Calculations on CsInBr3 (Fm-3m) with r2SCAN+rVV10 yield an average electron effective mass of 0.24 m_e.
Calculations on PtGeTe (Pca2₁, orthorhombic) with r2SCAN+rVV10 yield a calculated min. direct gap of 0.63 eV.
With an optimally tuned hybrid (PBE-based), we obtain for Li₂NH₂Br (Pmmn, orthorhombic) a SR exact-exchange weight from optimal tuning of 39.1 % and a ⟨r²⟩ − ⟨r⟩² of the Wannier function used for tuning of 1.18 Å².
Calculations on KZr2Te3 (P-6m2) with r2SCAN+rVV10 yield a volume per atom of 28 Å3/atom.
When WO3 (P4/nmm) is measured, the volume is 13.83 Å³/atom (diffraction). Calculations on WO3 (P21/c) with r2SCAN yield a volume per atom of 14 Å3/atom.
With r2SCAN+rVV10, from the optical spectrum, we obtain for GeNb₃S₆ (P6₃/mcm, hexagonal) a free-carrier plasma energy of 2.39 eV.
Measurements on BaSbO3 (Fm-3m) find a smallest direct gap of 2.54 eV (breathing-distorted cubic perovskite, powder, 300 K, diffuse reflectance spectroscopy). With HSE06, we obtain for BaSbO₃ (Fm-3m, cubic) a calculated E_gap of 1.5 eV.
Calculations on LiLa4Y (P63/mmc) with r2SCAN yield a volume per atom of 36 Å3/atom.